DFT results

DFT (PBEsol) run on tetragonal lead titanate (No. 99) finished: softest optical mode frequency at q = 0 (negative if unstable) = 89.30 cm^-1, average ε∞ = 7.190, mean long-wavelength refractive index = 2.682, extraordinary minus ordinary refractive index = -0.111 [expt.: electronic permittivity 6.25, refractive index 2.668 (ceramic, at 633 nm)]
DFT (PBEsol) run on monoclinic Ni₂CuAl₃ (No. 6), biaxially strained by +0.75% in the (100) plane finished: lattice parameter a = 4.373 Å, lattice parameter b = 2.810 Å, unit-cell edge length c = 6.200 Å, D_calc = 5.718 g cm⁻³, mean nearest-neighbour distance = 2.454 Å, minimum first-shell distance around Cu = 2.497 Å
DFT (PBEsol) run on wurtzite cadmium oxide, biaxially strained by +3% in the (112̄0) plane (remark: without LO-TO splitting) finished: ω_max(Γ) = 439 cm^-1 [expt.: unstrained CdO (rocksalt, Fm-3m): highest zone-centre phonon 262 cm⁻¹ (infrared measurements)]
PET-OMat-S (machine-learned potential) run on indium sulfide, two-dimensional structure finished: softest optical mode frequency at q = 0 (negative if unstable) = -99.38 cm^-1
DFT (LDA) run on vacancy-ordered double perovskite cesium tellurium chloride, biaxially strained by +2% in the (001) plane (remark: doubtful) finished: harmonic average of the effective mass of holes over crystal directions = 2.416 m0
LDA (VWN) run on Mo2Pt3Pd (Pmm2), +2% biaxial strain in the (001) plane, other dimensions held finished: DOS within ~0.2 eV of EF = 0.650 states/eV per atom
PBE+D3(BJ) run on hexagonal ordered In₀.₅Ga₀.₅Te (No. 186) (remark: doubtful: the gap is so narrow that the bands may be crossed or inverted) finished: computed band gap Eg = 0.07 eV
DFT (PBEsol) run on monoclinic In₄N₃Cl₃ (No. 8), biaxially strained by +0.5% in the (001) plane finished: lattice parameter a = 14.46 Å, lattice parameter b = 3.801 Å, unit-cell edge length c = 7.768 Å, D_calc = 4.882 g cm⁻³, mean nearest-neighbour distance = 2.218 Å, minimum first-shell distance around Cl = 2.428 Å
DFT (PBEsol) run on orthorhombic KScZr₂O₆ (No. 38), pressure: 4 GPa finished: lattice parameter a = 8.150 Å, lattice parameter b = 5.640 Å, unit-cell edge length c = 5.889 Å, D_calc = 4.448 g cm⁻³, mean nearest-neighbour distance = 2.076 Å, minimum first-shell distance around K = 2.822 Å
PBE+D3(BJ) run on hexagonal ordered Ti₀.₅Hf₀.₅Se₂ (No. 187) finished: ΔEf = -1.06 eV per atom
DFT (r2SCAN) run on hexagonal Pb₅HgTe₆ (No. 187) finished: computed band gap Eg = 0.00 eV
GFN1-xTB (tight binding) run on tetragonal ordered Ga₀.₅Al₀.₅P (No. 115), biaxially strained by -0.8% in the (100) plane finished: average volume per atom = 21.7 Å^3/atom
PET-OMat-S (machine-learned potential) run on CsCl-type RuSi (Pm-3m) finished: average volume per atom = 12.7 Å^3/atom
hybrid DFT (HSE06) run on orthorhombic Mg₃Sn₂O₅ (No. 71) (remark: doubtful: the step to a band edge, which was taken from another method's bands, may not hold here) finished: computed band gap Eg = 0.00 eV
DFT (LDA) run on monoclinic TiVCo₂Si₂ (No. 11), biaxially strained by +2% in the (001) plane finished: strain energy = 10.58 meV per atom, ⟨σ∥⟩ (tension positive) = 7.037 GPa
revPBE run on rhombohedral Li₄NbZn₃O₈ (No. 166) (remark: doubtful) finished: DOS within ~0.4 eV of EF = 0.313 states/eV per atom